First-principles data

| compound | symmetry | method | average volume per atom [Å³/atom] | measured |
|---|---|---|---|---|
| TiWC₂ | No. 141 | r2SCAN | 10.2 | - |
| CaGeN₂ | No. 122 | r2SCAN | 13.1 | - |
| Hf3Ta2CP3 | P63/mcm | r2SCAN | 14.9 | - |
| Bi₂WO₆ | No. 41 | r2SCAN+D4 | 13.7 | Bi2WO6 (Pca21): volume 13.55 Å³/atom (diffraction) |
| Ta₅Ir₂B₁₃ | No. 187 | PBE | 9.6 | - |
| Cr₂Nb₄O₁₃ | No. 12 | r2SCAN+U | 13.1 | - |
| Cs₂Be₂O₃ | No. 191 | r2SCAN | 20.6 | - |
| Sr2AsCl | P21/c | r2SCAN | 30.5 | - |
| Li₃Fe₅S₈ | No. 81 | r2SCAN | 19.4 | - |
| SiPN₃ | No. 9 | r2SCAN+rVV10 | 11.1 | - |
| Hf3Au2 | P42/mnm | PBE | 20.4 | - |
| CeAg₂Al₅ | No. 71 | r2SCAN | 19.3 | - |
| Tl2PbGeSe4 | I-42m | r2SCANh | 29.4 | - |
| SrFe2OS2 | Pmmn | r2SCAN | 18.7 | - |
| RaMnBiSb | No. 139 | r2SCAN | 33.9 | - |
| Cs₂PdP₂ | No. 63 | PBE | 33.1 | - |
| Al3VO6 | R3 | r2SCAN+U | 8.9 | - |
| LiH4BO4 | P2 | r2SCAN+rVV10 | 7.2 | LiH4BO4 (Pbca): volume 7.80 Å³/atom (diffraction) |
| RuSiAt | No. 14 | r2SCAN | 22.0 | - |
| AlReTcO₆ | No. 102 | r2SCAN | 10.0 | - |
| RbZnSb | No. 194 | r2SCAN | 33.6 | - |
| CsAg₂Bi | No. 141 | r2SCAN+rVV10 | 39.4 | - |
| LiNiScV₂O₈ | No. 8 | r2SCAN+U | 11.6 | - |
| full-Heusler Ru₂ZrSn | - | r2SCAN | 16.6 | - |